First-principles data

formula, space group, case, theory, remark, result, expt.
CN4Nb3Ti2, Immm, -, PET-OMAD-S (machine-learned potential), -, formation enthalpy -1.36 eV/atom, -
Ba3SrNb2O9 (barium strontium niobium oxide), P-3m1, -, SevenNet-0 (machine-learned potential), -, formation enthalpy -2.88 eV/atom, -
Be-Ru-Pt compound Be2RuPt, P4/mmm, at 2 GPa, vdW-DF-cx, -, average DOS within approximately ±0.2 eV of the Fermi level 0.588 states/eV per atom, -
VNbO4 (vanadium niobium oxide), Cm, -, r²SCAN, -, net magnetic moment μ 0.33 μ_B/atom, -
Br3Cl3Ge2Rb2, P-4m2, -, DFT-LDA, without LO-TO splitting, highest-frequency Γ mode without LO–TO splitting 214 cm-1, -
Mo3SSe7W, -, "2D sheet, +2% biaxial strain in its plane", GGA-PBE, doubtful, directionally averaged hole effective mass (harmonic mean) 2.744 m_e, -
BaSrScNbO6, P4/nmm, -1.2% uniaxial strain along [110], GGA-PBE, -, average Poisson strain 0.274 %, -
In2AlGaO6 (indium aluminum gallium oxide), Cm, -, GGA-PBEsol, -, electron effective mass m* 0.22 m_e, -
AlGaNP, P3m1, +2% biaxial strain in the (0001) plane, DFT-LDA, without LO-TO splitting, highest-frequency Γ mode without LO–TO splitting 553 cm-1, -
GaGe2SbTe5, P3m1, -1.6% biaxial strain in the (0001) plane, rev-vdW-DF2, -, V/N 28.0 Å³ per atom, -
CdZn4S5 (cadmium zinc sulfide), R3m, +1.5% uniaxial strain along [0001], PET-MAD-S 1.6 (machine-learned potential), -, V/N 20.8 Å³ per atom, -
S2Se2SnTa, -, "2D sheet, +1.6% biaxial strain in its plane", revPBE, doubtful, work function Φ 5.20 eV, -
Cu2InGaO4, P2/m, -3% uniaxial strain along [100], DFT-LDA, doubtful, directionally averaged hole effective mass (harmonic mean) 1.057 m_e, -
SnSi2 (tin silicide), P3m1, -, PBEsol+SOC, -, average DOS within approximately ±0.4 eV of the Fermi level 0.098 states/eV per atom, -
CuSnO2, P4mm, -, DFT-LDA, -, average DOS within approximately ±0.2 eV of the Fermi level 0.444 states/eV per atom; mean magnitude of the group velocity on the Fermi surface 3.446 10⁵ m/s, -
PbI2 (lead iodide), P4_2/mnm, -, GGA-PBE, without LO-TO splitting, highest-frequency Γ mode without LO–TO splitting 105 cm-1, "PbI2 (layered hexagonal, P-3m1): highest zone-centre phonon = 94.1 cm⁻¹ (film, 300 K, Raman)"